- Ga2La (space group P6/mmm): GGA-PBEsol (remark: doubtful) lowest optical phonon frequency at Γ (imaginary shown as negative) 48.88 cm^-1
- elpasolite YLiCs2Cl6, -1% strain applied along the [110] axis: HSE theoretical smallest valence-to-conduction band gap at the same k-point 6.350 eV [observed: unstrained YLiCs2Cl6 (Fm-3m): band gap = 7.5 eV (estimate from optical spectroscopy)]